How well do first-principles methods describe BaRhGe3 (I4mm)?

Lattice constant a. Experiment gives 4.524 Å. Calculations give 4.54 Å with r2SCAN.

Lattice constant c. Measurements give 10.274 Å. Calculations give 10.3 Å with r2SCAN.